Computed values

According to HSE06@PBE, ZnCdSe2 (R3m) has a calculated Eg^dir of 1.686 eV. In the lab, ZnCdSe2 (alloy, F-43m) shows a band gap of 2.1 eV (experimental value quoted from Adachi's 2009 compilation).
At the PBE0 level, Cu2GaAlO4 (P-3m1) (+1% uniaxial strain along [11-20]) shows a calculated Eg^dir of 4.640 eV.
According to GFN1-xTB (tight binding), ZrSi2N4 (I-42d) (on the lattice of GeSi2N4) has a calculated Eg^dir of 1.507 eV.
According to HSE06@PBE, a two-dimensional (2D) nanosheet of In2TeSe has a calculated Eg^dir of 1.756 eV.
According to GW (G0W0@PBE), YLaO3 (P3m1) ([11-20] axis strained uniaxially by +1%) has a calculated Eg^dir of 5.928 eV.
According to HSE03, GeSiO4 (Cmmm) (+2% biaxial strain parallel to (001), zero out-of-plane strain) has a calculated Eg^dir of 4.205 eV.
At the PBE level, antifluorite Rb2Se (Fm-3m) shows a calculated Eg^dir of 2.068 eV.
According to HSEsol, ZrTiO4 (Pmn21) (-1.5% biaxial strain in the (001) plane) has a calculated Eg^dir of 3.683 eV. In the lab, unstrained ZrTiO4 (alloy, Pbcn) shows a band gap of 3.65 eV (diffuse reflectance at room temperature).